First-principles data

At the PET-OMAD-S (machine-learned potential) level, Al2GaP3 (#146) shows a ΔEf of -0.51 eV atom⁻¹. According to DFT-PBEsol, Sr2Ge4Te5S (#12) (remark: without LO-TO splitting) has a highest phonon wavenumber at q = 0 (without LO–TO splitting) of 280 cm⁻¹. At the PBEsol+U level, chalcopyrite ZnSnAs2 (-0.8% [001] uniaxial strain) (remark: doubtful: the gap is so narrow that the bands may be crossed or inverted) shows a calculated VBM–CBM gap of 0.09 eV. Experiment gives unstrained ZnSnAs2 (I-42d) a band gap of 0.7 eV (polycrystal, thermal gap from Arrhenius slope of high-temperature conductivity). According to DFT-r2SCAN, Ca2Rh3Pt2B4 (#69) has a ΔEf of -0.64 eV atom⁻¹. At the LDA (VWN) level, TiCo2Pt (P4/mmm) shows a magnetization M of 0.42 μB/atom. At the DFT-PBEsol level, Sb2Ga2PAs3 (#25) shows a ΔEf of 0.15 eV atom⁻¹. At the DFT-PBEsol level, Ba4P2O (#64) shows a calculated VBM–CBM gap of 0.91 eV. At the rev-vdW-DF2 level, Ga2Al2As3Sb (#5) (-3% equibiaxial strain in (001)) shows a calculated VBM–CBM gap of 0.66 eV.